Simulation summary

According to HSE06, Tl9HoTe6 (space group I4/m) (remark: 4f levels left out) has a calculated bandgap energy of 0.76 eV.
According to DD-r2SCANH with spin-orbit coupling, kesterite Ag2ZnGeS4 (space group I-4) has a calculated bandgap energy of 2.47 eV. When Ag2ZnGeS4 (phase not stated) is measured, the band gap is 2.5 eV (powder).
According to r²SCAN, BaHf(BO3)2 (space group R-3c) has a calculated bandgap energy of 5.40 eV.
At the r²SCAN level, Hf16Ta32N16F (space group Pm, #6) (spin-unpolarized) shows a calculated bandgap energy of 0.00 eV.
At the HSE06 level, rock-salt SnTe shows a calculated bandgap energy of 0.17 eV. In experiments on it, the band gap is 0.18 eV (NaCl type, at L).
According to HSE06, Ca2CdO3 (space group Cmcm, #63) has a calculated bandgap energy of 3.07 eV.
According to r²SCAN, MgCu24Al7 (space group Imm2, #44) has a calculated bandgap energy of 0.00 eV.
At the r2SCAN+rVV10 level, Bi7CrSb24S48 (space group P1, #1) shows a calculated bandgap energy of 1.00 eV.
According to r2SCAN+rVV10, AgSbTe2 (space group R-3m, #166) has a calculated bandgap energy of 0.00 eV. Experimentally, AgSbTe2 (Fm-3m) has a band gap of 0.01 eV (very narrow gap, indirect).
According to DD-r2SCANH with spin-orbit coupling, AgZnGaS3 (space group C2221) has a calculated bandgap energy of 2.84 eV.
At the HSE06 level, Sr7MgRu8F48 (space group P1) shows a calculated bandgap energy of 2.36 eV.
At the DD-RSH-CAM with spin-orbit coupling level, HgZn2Te3 (space group Cc, #9) shows a calculated bandgap energy of 1.49 eV.
At the HSE06 level, P2S3 (space group P21/c, #14) shows a calculated bandgap energy of 3.14 eV.
According to r²SCAN, Ho3IrGe3 (space group C2/m, #12) (remark: 4f levels left out) has a calculated bandgap energy of 0.00 eV.
According to r²SCAN, PrMo6S8 (space group R-3, #148) (remark: 4f levels left out) has a calculated bandgap energy of 0.00 eV. Experimentally, PrMo6S8 (R-3) has a band gap of 0 eV (a metal, no gap).
At the an optimally tuned hybrid with spin-orbit coupling level, BaCu2SnS4 (space group P3121, #152) shows a calculated bandgap energy of 1.81 eV. Experiment gives BaCu2SnS4 (P3121) a band gap of 1.88 eV (UV-vis diffuse reflectance).
According to HSE06, Sr4BiTaV6O22 (space group P1, #1) has a calculated bandgap energy of 1.66 eV.
At the an optimally tuned hybrid with spin-orbit coupling level, MgZn3Te4 (space group I-42m, #121) shows a calculated bandgap energy of 2.66 eV. Experiment gives MgZn3Te4 (alloy, F-43m) a band gap of 2.4 eV (UV-vis-NIR transmittance).
According to r2SCAN+rVV10, Ba2AgScO4 (space group P4/mmm, #123) has a calculated bandgap energy of 2.25 eV.
According to HSE06, GeSe3 (space group P21/m, #11) has a calculated bandgap energy of 0.35 eV. Experiment gives GeSe3 (amorphous) an optical gap of 2.12 eV (film, evaporated, annealed at 250 C, Tauc plot).
At the r2SCAN-L level, HfTi3N4 (space group Pm-3m, #221) shows a calculated bandgap energy of 0.00 eV.
At the HSE06 level, Sm3InS6 (space group Pnnm, #58) (remark: 4f levels left out) shows a calculated bandgap energy of 1.75 eV.
According to HSE06, rock-salt YN (space group Fm-3m) has a calculated bandgap energy of 1.08 eV. In the lab, YN (Fm-3m) shows a band gap of 1.5 eV.
At the r²SCAN level, Ag16Mg7CdGe8O32 (space group I-4) shows a calculated bandgap energy of 0.65 eV.